As measured, LaScO3 (Pnma) has a refractive index of 2.11 (film, ellipsometry at 400 nm). According to r2SCAN+D3(BJ), rhombohedral lanthanum scandium oxide (space group R-3) has a direction-averaged optical dielectric constant of 4.395, a zero-frequency electronic refractive index (directional average) of 2.096 and a birefringence n∥ − n⊥ relative to the optic axis of -0.050.

According to r2SCAN+SOC, tetragonal Pt3TaMg2 (space group P4/mmm) has a density of electronic states g(E) within roughly 0.2 eV on either side of the Fermi level of 0.407 states/eV per atom.

According to optB88-vdW, monoclinic Cu2MgSiS2Se2 (space group C2) has a heat of formation of -0.68 eV/atom.

According to r2SCAN, PbAg2Se2 (space group P-3m1) has a Hill-averaged shear modulus GH of 18.29 GPa, a VRH-averaged elastic modulus E of 49.59 GPa, an elastic tensor component C11 of 81.39 GPa, an elastic tensor component C12 of 44.91 GPa and an elastic tensor component C13 of 44.96 GPa.

At the r2SCAN+rVV10 level, rhombohedral GaV2C (space group R-3m) shows a density of electronic states g(E) within roughly 0.2 eV on either side of the Fermi level of 0.598 states/eV per atom and a mean carrier speed at the Fermi energy of 3.305 10⁵ m/s.

According to r2SCAN+rVV10, orthorhombic VTaCN (space group Imm2) (remark: doubtful: it includes the strain energy of another functional's geometry) has a heat of formation of -0.80 eV/atom.

According to r2SCAN, 1T-silicon ditelluride has a direction-averaged ωp of 3.479 eV, a ħω_p,ab of 4.189 eV, an ωp ∥ c of 1.105 eV, a directionally averaged resistivity–mean free path product of 21.68 10⁻¹⁶ Ω m² and an in-plane ρλ product of 14.95 10⁻¹⁶ Ω m².

Experimentally, unstrained SnO2 (rutile, P42/mnm) has a refractive index of 2.006. At the HSE06+BSE level, rutile tin(IV) oxide (under uniaxial strain of -4.5% in the [110] direction) shows an index of refraction n at a wavelength of 589 nm accounting for electron-hole attraction of 2.058.